Within GW (G0W0 from PBE), F₂N₂ScTa [P4̄m2, no. 115] (lattice parameters set to YTaN₂F₂ values) is found to have a calculated band gap of 3.64 eV.
rocksalt AsSc was studied in LDA, where its volume equals 19.2 Å³/atom. In experiments on AsSc (Fm-3m), the volume is 20.39 Å³/atom (diffraction).